PBEsol predicts that ScTiRhPd [F-43m] has a cell volume per atom of 15.8 Å3/atom.
r²SCAN gives LaBiO<sub>2</sub>Se [I4mm] a cell volume per atom of 19.6 Å3/atom.
r²SCAN+rVV10 predicts that Tl4OF2 [R-3m] has a cell volume per atom of 22.8 Å3/atom.
r²SCAN gives ThAuPo [P4/nmm] a cell volume per atom of 29.1 Å3/atom.
r²SCAN gives K<sub>3</sub>InAl<sub>4</sub>Te<sub>8</sub> [Cc] a cell volume per atom of 35.7 Å3/atom.
HSE06 predicts that Rb<sub>4</sub>ZnBeO<sub>4</sub> [I222] has a cell volume per atom of 18.1 Å3/atom.
r²SCAN gives Gd<sub>2</sub>IrPtH<sub>4</sub> [Amm2] a cell volume per atom of 12.7 Å3/atom.
r²SCAN gives KMg<sub>4</sub>BiAs<sub>2</sub> [P4/mmm] a cell volume per atom of 28.0 Å3/atom.
r²SCAN gives Fe<sub>3</sub>Ni<sub>2</sub>B<sub>4</sub> [Immm] a cell volume per atom of 8.7 Å3/atom.
r²SCAN+rVV10 predicts that La<sub>2</sub>GeSe [P4/mmm] has a cell volume per atom of 29.3 Å3/atom.
r²SCAN gives SrRh<sub>2</sub>Bi<sub>2</sub> [I4/mmm] a cell volume per atom of 25.1 Å3/atom.
r²SCAN+rVV10 predicts that Mg3Ga4Se4S5 [P-3m1] has a cell volume per atom of 21.8 Å3/atom.
r²SCAN predicts that Na<sub>2</sub>CaZrO<sub>4</sub> [P1] has a cell volume per atom of 12.8 Å3/atom.
r²SCAN predicts that KC<sub>2</sub>O<sub>3</sub>F<sub>3</sub> [P1] has a cell volume per atom of 14.2 Å3/atom.
r²SCAN+rVV10 predicts that hieratite (potassium silicofluoride) has a cell volume per atom of 13.9 Å3/atom. Experiment gives it a volume of 14.95 Å³/atom (298 K, diffraction).
r²SCAN+rVV10 predicts that K<sub>4</sub>Li<sub>3</sub>Be<sub>3</sub>(BF<sub>4</sub>)F<sub>12</sub> [Cc] has a cell volume per atom of 14.8 Å3/atom.
HSE06 gives BiB3O6 [Pca21] a cell volume per atom of 8.8 Å3/atom. Experiment gives BiB3O6 (C2) a volume of 11.13 Å³/atom (diffraction).
r²SCAN gives CaAuN [F-43m] a cell volume per atom of 16.5 Å3/atom.
r²SCAN predicts that BaBiO3 [Pm-3m] has a cell volume per atom of 16.7 Å3/atom. When BaBiO3 (C2/m) is measured, the volume is 16.42 Å³/atom (diffraction).
r²SCAN predicts that Li<sub>4</sub>CaN<sub>3</sub>H<sub>3</sub> [Imm2] has a cell volume per atom of 9.5 Å3/atom.
r²SCAN gives SnTaN<sub>3</sub> [Cc] a cell volume per atom of 18.9 Å3/atom.
r²SCAN gives Ca<sub>2</sub>BeSiS [R-3m] a cell volume per atom of 20.6 Å3/atom.
HSE06 predicts that Sr<sub>2</sub>Ca [Pnma] has a cell volume per atom of 51.6 Å3/atom.
optB86b-vdW predicts that Li<sub>4</sub>Bi<sub>2</sub>Te [I4/mmm] has a cell volume per atom of 23.8 Å3/atom.